Simulation summary

compound  space group  system  functional  result  expt.
TiB  Pnma  Pb substituting for Ti, 25% Pb  GGA-PBEsol  DOS near EF (about ±0.4 eV) 0.353 states/eV per atom  -
Pb3Sn2Se4Te (11-20)  R3m, no. 160  4.3 Å thick film  HSE  E_surf 0.1 J/m^2  -
pyrite-type ZnO2  -  -  HSE  calculated widest band gap in the vicinity of the Fermi level 4.515 eV; calculated gap between the highest occupied and lowest unoccupied levels 4.515 eV  ZnO2 (Pa-3): band gap = 4.6 eV (nanostructure, optical absorption)
HfZn2Ga2  Cmcm  (001) surface, 7.7 Å film  optPBE-vdW  E_vac − EF 4.5 eV  -